DFT results

With DFT (PBEsol), we obtain for monoclinic La3B2C2As2 in No. 12 a volume of 20.1 Å³ per atom.
With MACE-MPA-0 (machine-learned potential), we obtain for Sc4IrCoPt2 in R-3m a volume of 16.9 Å³ per atom.
With SevenNet-l3i5 (machine-learned potential), we obtain for hexagonal YC in No. 194 a volume of 16.8 Å³ per atom.
Measurements on InAuCa (Pnma) at ambient pressure find a volume of 23.72 Å³/atom (diffraction). Calculations on orthorhombic InAuCa in No. 62 (under 3 GPa pressure) with r2SCAN meta-GGA yield a volume of 23.0 Å³ per atom.
Calculations on monoclinic CoSb2MnO6 in No. 15 with PBE+U yield a volume of 13.6 Å³ per atom.
Calculations on In7GaSb5As3 in P3m1 (at 4 GPa) with GAM yield a volume of 31.8 Å³ per atom.
Calculations on tetragonal Ag3Ir4W in No. 139 with r2SCAN+rVV10 yield a volume of 15.2 Å³ per atom.
With SevenNet-0 (machine-learned potential), we obtain for tetragonal Mg2Pb6TeSSe6 in No. 107 a volume of 28.4 Å³ per atom.
With DFT (PBEsol), we obtain for CsBrCl2 in P63/mmc (+2% biaxial strain in the (0001) plane) a volume of 49.9 Å³ per atom.
Measurements on NiBaO3 (P63mc) find a volume of 13.20 Å³/atom (diffraction). Calculations on cubic NiBaO3 in No. 221 with r2SCAN meta-GGA yield a volume of 12.0 Å³ per atom.
Calculations on Ti2S3Te in P3m1 (at 2 GPa) with optB88-vdW yield a volume of 20.7 Å³ per atom.
Calculations on Ca2CoTeO6 in P21/c (no spin) with DFT (PBEsol) yield a volume of 11.3 Å³ per atom.
Calculations on orthorhombic ScGeTe4 in No. 36 (under 1.5 GPa pressure) with r2SCAN+rVV10 yield a volume of 28.4 Å³ per atom.
With MACE-MPA-0 (machine-learned potential), we obtain for rhombohedral SnCuNa2Cl6 in No. 146 (under 0.5 GPa pressure) a volume of 24.7 Å³ per atom.
Calculations on tetragonal BiGa2Ir4Nb4Sb in No. 82 with CHGNet 0.3.0 (machine-learned potential) yield a volume of 19.5 Å³ per atom.
Calculations on hexagonal GaV2C in No. 194 (uniaxially strained by -1% along [1-100]) with DFT (PBEsol) yield a volume of 11.5 Å³ per atom.